compound	space group	case	theory	remark	ionization energy [eV]	experiment
bronze-phase titanium dioxide	-	(100) surface plane, 5.8 Å thick film	hybrid DFT (HSE06)	-	9.06	TiO2 (phase not stated): ionisation energy = 7.3 eV
WMoTe4	Pmma	sheet, 1 layer	DFT-PBEsol	-	4.84	-
antifluorite sodium oxide	-	(111) surface plane, 19.2 Å thick film	DFT-PBE	-	2.75	-
monoclinic hafnium oxide	-	(001) surface plane, 7.8 Å thick film	DFT-PBEsol	doubtful: the cells may differ in a second way, such as a distortion that only some of them made, so their differences needn't come from the stated change	7.24	-
SnSSe	C2/m	2D form, 1 ML	TPSS	-	6.20	-
KLuF4 (potassium lutetium tetrafluoride)	R-3m	(11-20) surface plane, 3.9 Å thick film	hybrid DFT (HSE06)	-	9.60	-
InS (indium monosulfide)	P6_3/mmc	2D form, 1 ML	PBE+D3(BJ)	-	6.41	-
ordered Ge0.25Si0.75	R3m	(11-20) surface plane, 5.8 Å layer with hydrogen surface passivation	DFT-PBEsol	-	4.75	-
corundum-type indium oxide	R-3c	(0001) surface plane, 7.4 Å thick film	DFT (LDA)	-	7.08	In2O3 (Ia-3): ionisation energy = 8.15 eV
LaTaO4 (lanthanum tantalate)	P2/c	(010) surface plane, 11.3 Å thick film	DFT-PBEsol	-	6.83	-
α-PbO2-type tin dioxide	-	(100) surface plane, 9.6 Å thick film	PBE+rVV10L	-	7.92	SnO2 (P42/mnm): ionisation energy = 8.6 eV
alpha-germanium selenide	-	2D form, 4-layer-thick film	rev-vdW-DF2	-	4.73	GeSe (orthorhombic (GeS-type, Pnma)): ionisation energy = 5.47 eV (photoemission)
ordered In0.8Ga0.2P0.2As0.8	I-4m2	(100) surface plane, 6.3 Å thick film	AM05	-	4.78	-
GeSi4C	P3m1	(11-20) surface plane, 3.6 Å thick film	DFT (r2SCAN)	-	5.12	-
ordered AlP0.2As0.8	I-4m2	(100) surface plane, 8.0 Å thick film	DFT-PBEsol	-	5.43	-
ZrO2	P42/nmc	(100) surface, 3.6 Å film	HSE06@PBE	-	7.29	-